WC run on AlGa₂ScN₄ (P3m1), under 8 GPa pressure finished: volume = 12 Å³ per atom
PBE run on SnZnBr₆, free-standing 2D crystal finished: ionization potential (IP) = 7.2 eV
PET-OMAD-S+D3(BJ) (machine-learned potential) run on NbLaBa₂O₆ (C2/m), ε_biax = +1% in the (001) plane finished: volume = 16 Å³ per atom; vs measured: unstrained NbLaBa2O6 (C2/m): volume 15.61 Å³/atom (300 K, diffraction)
PET-OMat-S (machine-learned potential) run on tiemannite (HgSe), (001)-plane biaxial strain: +2.4%, cell clamped out of plane (remark: without LO-TO splitting) finished: highest-frequency Γ mode without LO–TO splitting = 101 1/cm; vs measured: unstrained HgSe (F-43m): highest zone-centre phonon 132 cm⁻¹ (far-infrared reflectivity)
PBE run on InScY₂N₄ (I4̄m2), ε_biax = +1.5% in the (001) plane finished: strain perpendicular to the (001) plane = -1.065 %
PBE run on NdNaS₂ (R3̄m), ε_biax = +0.5% in the (0001) plane finished: volume = 25 Å³ per atom
LDA run on SnCuNi₂ (F4̄3m) finished: volume = 12 Å³ per atom; vs measured: SnCuNi2 (Fm-3m): volume 13.05 Å³/atom (diffraction)
GFN1-xTB (tight binding) run on hexagonal diamond Si, +2.4% axial strain in the [0001] direction finished: hole effective mass (harmonic mean over directions) = 0.382 mₑ, strain energy E_s = 5.888 meV atom⁻¹, uniaxial stress (+ tensile, − compressive) = 3.527 GPa; vs measured: unstrained Si (phase not stated): hole mass 0.16 m_e (smallest effective mass)
rev-vdW-DF2 run on InBr3 (R-3) finished: calculated electronic band gap = 2.4 eV
CHGNet 0.3.0 (machine-learned potential) run on SiGe (P6̄m2), ε_biax = +0.8% in the (101̄0) plane finished: frequency of the lowest Γ-point optical mode (negative values denote imaginary frequencies) = 24.91 1/cm
PBEsol run on GeFe2O4 (Fd-3m), +1.5% biaxial strain in the (111) plane finished: DOS within ~0.4 eV of E_F = 0.455 states/eV per atom, spin polarisation in the vicinity of the Fermi level = -98.49 %, largest single-site spin moment (m_max) = 3.409 μ_B, strain energy E_s = 2.947 meV atom⁻¹; vs measured: GeFe2O4 (Fd-3m): ordered moment 3 μB (for Fe, give or take 0.1, in a non-coplanar order with six propagation vectors, by neutron diffraction, on a single crystal)
PET-MAD-S 1.6+D3(BJ) (machine-learned potential) run on Sn₂Ru (P4₂/mnm) finished: frequency of the lowest Γ-point optical mode (negative values denote imaginary frequencies) = 37.01 1/cm
SevenNet-0 (machine-learned potential) run on AlGaLu₂O₆ (Cm) finished: modulus of rigidity (Hill average) = 56.07 GPa, Young's modulus (Voigt–Reuss–Hill average) = 145.6 GPa, Hill-averaged Poisson ratio = 0.298, longitudinal sound speed in the polycrystalline material = 5.110 km s⁻¹, polycrystalline transverse sound velocity = 2.740 km s⁻¹, Debye temperature from elastic constants = 397.2 K
r2SCAN run on Ga₂In₃P₂As₃ (R3m) finished: volume = 25 Å³ per atom
PBE run on HgCdSSe (R3m), under 2 GPa pressure finished: volume = 28 Å³ per atom
SevenNet-l3i5 (machine-learned potential) run on GaScN₂ (P4/mmm) (remark: without LO-TO splitting) finished: highest-frequency Γ mode without LO–TO splitting = 513 1/cm